Formula  Space group  Functional  Compressional wave velocity v_p [km/s]  Shear wave velocity [km/s]  Θ_D [K]  experimental value
ThCr2Si2-type BaPd2As2  -  PBE+D3  4.07  2.17  262  BaPd2As2 (ThCr2Si2-type tetragonal, I4/mmm): Debye temperature = 144 K (single crystal, calorimetric, specific heat)
MnGa4  Im-3m  BEEF-vdW  4.97  3.05  381  Debye temperature = 389 K (cubic PtHg4 type, calorimetric, relaxation calorimetry)
rhombohedral antimony tritelluride  #166  vdW-DF3-opt2  3.23  1.89  187  longitudinal speed of sound = 2.95 km/s (polycrystal, 300 K, resonant ultrasound), transverse speed of sound = 1.75 km/s (polycrystal, 300 K, resonant ultrasound), Debye temperature = 160 K
hexagonal close-packed technetium  -  vdW-DF3-opt2  6.65  3.55  487  longitudinal speed of sound = 6220 m/s (hcp, polycrystal, 298 K), transverse speed of sound = 3270 m/s (hcp, polycrystal, 298 K), Debye temperature = 411 K (A3)
cerium hexaboride (CeB6)  #221  revPBE+D3  8.23  4.97  738  Debye temperature = 520 K (diffraction, x-ray)
rock-salt lanthanum mononitride  #225  rev-vdW-DF2  5.66  3.19  400  Debye temperature = 300 K (calorimetric)
rutile MnF2  P42/mnm  r²SCAN+U  5.86  2.76  379  longitudinal speed of sound = 5.742 km/s (rutile, 293 K, Hill average of single-crystal constants, pulse ultrasonic), transverse speed of sound = 2.76 km/s (rutile, polycrystal), Debye temperature = 393 K (from elastic constants)
Nb2CAs MAX phase  -  AM05  6.99  3.99  543  Debye temperature = 520 K (211 MAX phase, calorimetric)
hcp cobalt metal  #194  BLYP  5.92  3.16  466  longitudinal speed of sound = 5.73 km/s (298 K), transverse speed of sound = 3.1 km/s (293 K), Debye temperature = 385 K (moderate-temperature value)
AlSb  F-43m  r²SCAN+D4  4.88  2.78  297  longitudinal speed of sound = 4.85 km/s (298 K), transverse speed of sound = 2.84 km/s, Debye temperature = 292 K (referred to 0 K)
A15 vanadium-gallium  -  r²SCAN+D4  5.87  3.18  440  Debye temperature = 310 K (calorimetric, 0 K value, argon-quenched from 1250 °C)
magnesium aluminum oxide spinel  #227  RPBE  9.37  5.28  799  longitudinal speed of sound = 9730 m/s (spinel, polycrystal), transverse speed of sound = 5.5 km/s (300 K, isotropic average from single-crystal moduli), Debye temperature = 884 K (spinel, from elastic constants)
hexagonal close-packed osmium  -  revTPSS  6.03  3.57  490  longitudinal speed of sound = 5750 m/s, or 5.75 km/s (polycrystal, 293 K), transverse speed of sound = 3340 m/s (hcp), Debye temperature = 500 K (low-temperature value)
tetraindium triselenide (In4Se3)  #58  rev-vdW-DF2  3.01  1.68  180  longitudinal speed of sound = 3.15 km/s (polycrystal, ultrasonic measurement), transverse speed of sound = 1.81 km/s (polycrystal, ultrasonic measurement), Debye temperature = 198 K (from elastic constants, ultrasonic pulse-echo)
chalcopyrite zinc germanium diarsenide  #122  optB86b-vdW  4.67  2.70  312  transverse speed of sound = 2.73 km/s, Debye temperature = 263 K (from elastic constants)
cubic cobalt diselenide  -  RPBE  4.79  2.83  361  Debye temperature = 345 K (calorimetric, low-temperature specific heat)
K4Si23  #223  vdW-DF3-opt2  7.67  4.59  555  Debye temperature = 577 K (type-I clathrate)
CdSiP2  I-42d  vdW-DF2  5.52  3.18  365  Debye temperature = 282 K (chalcopyrite)
rock-salt calcia  #225  rVV10  8.08  4.86  664  longitudinal speed of sound = 7.933 km/s (rock salt, 273 K, Hill average of single-crystal constants, ultrasonic pulse), transverse speed of sound = 4.739 km/s (rock salt, 273 K, Hill average of single-crystal constants, ultrasonic pulse), Debye temperature = 673 K (rock salt, 298 K, from elastic constants, Hill average, pulse ultrasonics)
rock-salt rubidium iodide  -  BEEF-vdW  2.27  1.27  107  longitudinal speed of sound = 2.24 km/s (298 K), transverse speed of sound = 1.198 km/s (298 K), Debye temperature = 115 K (calorimetric, fit at T near theta/2)
hcp cadmium metal  -  PBE+D3  3.03  1.49  178  longitudinal speed of sound = 2.78 km/s (plate (bulk) velocity), transverse speed of sound = 1.5 km/s (polycrystal, 293 K), Debye temperature = 209 K (calorimetric, low-temperature limit)
rock-salt titanium mononitride  #225  revPBE+D3  10.2  6.11  956  longitudinal speed of sound = 9.4 km/s (Brillouin scattering), transverse speed of sound = 5.72 km/s (Brillouin scattering), Debye temperature = 650 K
YB6  Pm-3m  vdW-DF-cx  8.55  4.46  615  Debye temperature = 570 K (diffraction, x-ray)
AlB2-type chromium diboride  -  DFT (r2SCAN)  9.69  6.15  1003  Debye temperature = 545 K (calorimetric, low-temperature specific heat)
fcc copper  -  MS2  5.17  2.56  374  longitudinal speed of sound = 4.6 km/s (commercially pure copper M2), transverse speed of sound = 2.27 km/s (approximate), Debye temperature = 344 K (fcc, 0 K, from elastic constants)
melonite (nickel ditelluride)  -  DFT (r2SCAN)  3.09  1.65  172  -
Ba2Cu3O4Cl2  #139  optB88-vdW  4.23  2.20  254  -
indium metal (In)  #139  revTPSS  2.83  1.16  131  longitudinal speed of sound = 2.56 km/s (polycrystal, 293 K), transverse speed of sound = 0.74 km/s (293 K), Debye temperature = 108 K
tetragonal ferrous selenide  -  r²SCAN+D4  3.06  1.83  205  Debye temperature = 223 K (in the orthorhombic phase below about 90 K, from the low-temperature heat capacity, on a single crystal)
zinc-blende aluminium phosphide  #216  RPBE  7.91  4.55  539  Debye temperature = 687 K (300 K)
filled skutterudite LaFe4Sb12  -  DFT (LDA)  4.79  2.77  327  longitudinal speed of sound = 4.6 km/s (skutterudite, 298 K, 99% dense), transverse speed of sound = 2.71 km/s (skutterudite, 298 K, 99% dense), Debye temperature = 315 K (skutterudite, 298 K, from elastic constants, 99% dense)
CaF2-type cobalt disilicide  -  DFT (LDA)  7.72  3.90  561  Debye temperature = 510 K